| Formula | Symmetry | Case | experimental value | Functional | Electron affinity χ [eV] |
|---|---|---|---|---|---|
| ordered Mg0.2Zn0.8O(1 1 0) | I4/mmm | slab thickness = 8.5 Å | Mg0.2Zn0.8O (P63mc): electron affinity = 3.7 eV (film, UPS and UV-vis Tauc gap) | DFT-PBEsol | 3.89 |